Calculated properties

monoclinic GaAl2MoSc2 [C2/m], sheared by +5.4% between the [010] and [100] axes by HSE06 → lowest optical phonon frequency at Γ (imaginary shown as negative) 126.6 cm-1
trigonal Ti2HfBa3O9 [P-3m1] by r²SCAN → formation energy from the elements -3.49 eV atom⁻¹
orthorhombic ordered TiMo0.5W0.5Ge2Si2 [C222] by r²SCAN → density of states within about 0.4 eV of the Fermi energy 0.333 states/eV per atom, highest Γ-point phonon frequency of the simulation cell 398.1 cm-1, ΔE_mix vs. F222 TiWGe2Si2 and F222 TiMoGe2Si2 -0.167 meV per atom
tetragonal Al5CoLa [P4/mmm], pressure: 3 GPa by MACE-MPA-0 (machine-learned potential) → lowest optical phonon frequency at Γ (imaginary shown as negative) 121.9 cm-1
rhombohedral ordered Mg0.75Cd0.25S0.25Te0.75 [R3m] by rev-vdW-DF2 → formation energy from the elements -0.86 eV atom⁻¹
orthorhombic ordered Hf0.5Zr0.5PtGa2 [Amm2], pressure: 4 GPa by r²SCAN → lowest optical phonon frequency at Γ (imaginary shown as negative) 80.72 cm-1
rhombohedral AgBa2As [R-3m] by PBEsol → mean atomic volume 38.1 Å^3/atom
tetragonal SnRhIrHf [I-4m2] by PBEsol → density of states within about 0.2 eV of the Fermi energy 0.397 states/eV per atom, mean carrier speed at the Fermi energy 2.482 10⁵ m/s, Hill shear modulus 77.86 GPa, polycrystalline Young's modulus (Hill) 208.2 GPa, second-order elastic constant C11 272.6 GPa, second-order elastic constant C12 177.1 GPa
MgTiCuIn [P4mm] by r²SCAN → phonon-induced electrical resistivity parallel to the basal plane at 300 K 42.26 uOhm cm, phonon-limited resistivity along the c axis at 300 K 42.08 uOhm cm, dimensionless electron–phonon coupling λel-ph 0.404, electron mean free path at 300 K 4.281 nm
tetragonal ZnAu3W2 [P4/mmm] by HISS → theoretical band-gap energy 0.00 eV
orthorhombic ThCd2S4 [Cmmm], at the lattice parameters of Ca2ThS4 by r²SCAN (remark: doubtful) → mean clamped-ion dielectric constant 6.715, static refractive index n(0) averaged over directions 2.591
rhombohedral LaRbS2 [R-3m] by HSE06 → theoretical band-gap energy 3.49 eV [experiment: LaRbS2 (R-3m): band gap = 3.84 eV (doped, band edge in photoluminescence excitation)]
Zn2Al7 [P-31m] by PBEsol (remark: doubtful) → density of states within about 0.2 eV of the Fermi energy 0.355 states/eV per atom
tetragonal Sn4NiIr [P4/mmm] by HSE06 (remark: without LO-TO splitting) → highest optical phonon frequency at Γ 189 cm-1
orthorhombic Hg2MgSSe2 [Cmc21] by r²SCAN → formation energy from the elements -0.67 eV atom⁻¹
cubic CdPt4Ba [F-43m], biaxially strained by +1% in the (001) plane by r²SCAN-L → mean atomic volume 20.2 Å^3/atom
orthorhombic MgCa4Te3S2 [Imm2] by PBEsol (remark: doubtful: the cell and its end members may not have kept one structure) → ΔE_mix vs. Immm Ca4MgS5 and Immm Ca4MgTe5 57.58 meV per atom
tetragonal Zn4AgLiAu6 [I4/mmm] by AM05 → mean atomic volume 15.6 Å^3/atom
InPS2Se2 [C2] by WC → formation energy from the elements -0.30 eV atom⁻¹
MoSi2-type Ti2Pd [I4/mmm] by r²SCAN (remark: without LO-TO splitting) → highest optical phonon frequency at Γ 314 cm-1
orthorhombic ordered MoGe0.5Si1.5 [Amm2] by PBEsol → θD from the mean sound velocity 691.0 K
monoclinic PtHfLi4O6 [C2] by r²SCAN → static εr 18.9
Ga4Al2Sb3P3 [P3m1] by HSE06 (remark: doubtful: the gap is so narrow that the bands may be inverted) → hole effective mass (harmonic mean over directions) 0.202 m_0
tetragonal Ga4Cu2Fe [I4/mmm], -3% biaxial strain in (100), no Poisson relaxation by SG4 → density of states within about 0.2 eV of the Fermi energy 0.466 states/eV per atom, energy relative to the unstrained structure 26.74 meV per atom, average in-plane stress (tensile positive) -11.03 GPa
rock salt NaBr [Fm-3m] by LDA → mean atomic volume 24.6 Å^3/atom [experiment: volume = 26.65 Å³/atom (305 K, diffraction)]
Pb2WO5 [C2/c] by HSE12 → CBM effective mass 0.53 m_0
orthorhombic RbO2Cl [Cmcm], sheared by +3.6% between the [001] and [100] axes by PBEsol → lowest optical phonon frequency at Γ (imaginary shown as negative) 10.65 cm-1, mean clamped-ion dielectric constant 2.602, static refractive index n(0) averaged over directions 1.613
tetragonal InZnRh2 [P4/mmm], biaxially strained by +2% in the (110) plane by r²SCAN → mean atomic volume 15.2 Å^3/atom
rhombohedral TlHCl2 [R-3m] by WC → CBM effective mass 0.65 m_0
orthorhombic Al3NPAs [Imm2], -3% biaxial strain in (001), no Poisson relaxation by PBEsol (remark: doubtful: the gap is so narrow that the bands may be crossed or inverted) → theoretical min. direct gap 0.202 eV
Y2IrAuC [P4/mmm] by r²SCAN+SOC → density of states within about 0.4 eV of the Fermi energy 0.322 states/eV per atom
CuCd2GaSe4 [I-4], on the lattice of CuCd2GaS4 by HSE06 → mean nearest-neighbour (NN) spacing 2.373 angstrom, ⟨d⟩ from the Se site to its 4 NNs 2.431 angstrom